Calculated properties

When K2TaCl6 [Fm-3m] is calculated with GGA-PBE, the average DOS within approximately ±0.2 eV of the Fermi level is 0.702 states/eV per atom.

We ran optB88-vdW on AlInYN3 [I4mm] and found that its theoretical energy gap is 1.1 eV.

We ran GGA-PBEsol on ordered Ge0.25Si0.75O2 [P321] ((0001)-plane biaxial strain: +2%, cell clamped out of plane) and found that its E_strain is 2.221 meV/atom and its mean in-plane stress σ∥ (positive = tensile) is 1.274 GPa.

We ran GGA-PBEsol on Al2Ga2In3As7 [R3m] (-1% (0001) biaxial strain) and found that its strain perpendicular to the (0001) plane is 0.553 %.

When NaCl-type tin monoarsenide is calculated with LDA, the C44 is 29.17 GPa.

We ran PET-OMat-S (machine-learned potential) on Zn2NiPd [P4/mmm] and found that its C11 is 129.9 GPa, its C12 is 154.8 GPa, its C13 is 139.2 GPa, its C33 is 155.2 GPa and its C44 is 83.85 GPa.

When In3Al4P5As2 [Cm] is calculated with optB88-vdW, the CBM effective mass is 0.11 m_e.

When Ga2PSb [P-4m2] (+1.5% biaxial strain in the (001) plane) is calculated with GGA-PBEsol, the lowest optical phonon frequency at Γ (imaginary shown as negative) is 65.18 cm⁻¹.

When K2Mn2O3 [P21/c] is calculated with PBE+U, the lattice constant a is 6.090 Å, the length of lattice vector b is 6.560 Å, the lattice parameter c is 6.451 Å and the conventional unit cell angle β is 114.1 °.

When VCr2As2I2 [C2/m] (+1% (001) biaxial strain) is calculated with GGA-PBEsol, the lattice constant a is 13.60 Å, the length of lattice vector b is 3.839 Å, the lattice parameter c is 6.737 Å, the density is 5.863 g/cc, the mean nearest-neighbour (NN) spacing is 2.553 Å and the shortest center-to-vertex distance in the As coordination polyhedron is 2.450 Å.

When CdZnS2 [P-4m2] (-0.5% biaxial strain in the (110) plane) is calculated with GGA-PBE, the lowest optical phonon frequency at Γ (imaginary shown as negative) is 69.52 cm⁻¹, the ε∞ (isotropic average) is 6.114 and the long-wavelength refractive index n∞ averaged over polarisation directions is 2.473.

We ran GGA-PBE on rutile TiO2 [P42/mnm] and found that its C33 is 472.1 GPa, its C44 is 114.9 GPa, its Poisson's ratio from the Hill-averaged bulk and shear moduli is 0.276, its longitudinal wave velocity of the polycrystalline aggregate is 9.231 km s⁻¹, its polycrystalline shear wave velocity is 5.132 km s⁻¹ and its θD from elastic constants is 772.7 K. As measured, it has a C33 of 484 GPa (single crystal, 300 K), a C44 of 124.43 GPa (rutile, single crystal, 298 K), a Poisson's ratio of 0.27 (rutile), a longitudinal speed of sound of 9.21 km/s (rutile), a transverse speed of sound of 5.138 km/s (rutile, single crystal, 298 K, Hill average from single-crystal constants, ultrasonic pulse) and a Debye temperature of 758 K (rutile).

When Na6CO [P-6m2] is calculated with GGA-PBEsol, the average DOS within approximately ±0.2 eV of the Fermi level is 0.328 states/eV per atom.

We ran r2SCAN+rVV10 on indium(II) sulfide [P63/mmc] (NiAs-type before relaxation) and found that its volume is 22 Å^3/atom. Experimentally, InS (Pnnm) has a volume of 23.29 Å³/atom (diffraction).

We ran EAM (force field) on Al2Cu3Ni3 [P-4m2] (-1.5% (110) biaxial strain) and found that its volume is 12 Å^3/atom.

When CoFe2Pd [P-6m2] is calculated with PET-OMat-S (machine-learned potential), the C44 is 28.00 GPa, the Poisson's ratio from the Hill-averaged bulk and shear moduli is 0.382, the longitudinal wave velocity of the polycrystalline aggregate is 4.372 km s⁻¹, the polycrystalline shear wave velocity is 1.912 km s⁻¹ and the θD from elastic constants is 276.2 K.

We ran rVV10 on orthorhombic GeS [Pnma] and found that its ΔEf is -0.4 eV per atom. Experimentally, it has a formation enthalpy of -17 kcal/mol (298 K).

When Ge3Sn3N8 [Pm] is calculated with GGA-PBEsol, the CBM effective mass is 0.16 m_e.

We ran GGA-PBEsol on NiFe2 [Fm-3m] and found that its lattice constant a is 5.395 Å, its density is 7.208 g/cc and its mean nearest-neighbour (NN) spacing is 2.336 Å.

We ran PBE+U on FeAgGe2O6 [C222] and found that its ΔEf is -1.6 eV per atom.

When potassium hexafluoromolybdate(III) [Fm-3m] (at 15 GPa) is calculated with GGA-PBEsol, the lattice constant a is 8.352 Å, the density is 3.731 g/cc, the mean nearest-neighbour (NN) spacing is 2.187 Å, the shortest center-to-vertex distance in the F coordination polyhedron is 1.964 Å, the first-shell F bond distance (max.) is 1.964 Å and the relative change in volume ΔV/V0 is -19.39 %. In experiments on K3MoF6 ((NH4)3FeF6 type, Fm-3m) at ambient pressure, a = 8.784 Å (single crystal, X-ray diffraction) and the density is 3.23 g/cm³.

We ran r²SCAN on AlCdCuO3 [P3m1] and found that its ΔEf is -1.6 eV per atom.

We ran GGA-PBE on hexagonal close-packed iridium and found that its average DOS within approximately ±0.2 eV of the Fermi level is 1.230 states/eV per atom and its mean carrier speed at the Fermi energy is 5.165 10⁵ m/s.

When MgLi [P-6m2] (+0.75% (10-10) biaxial strain) is calculated with CHGNet 0.3.0 (machine-learned potential), the E_strain is 0.231 meV/atom and the mean in-plane stress σ∥ (positive = tensile) is 0.235 GPa.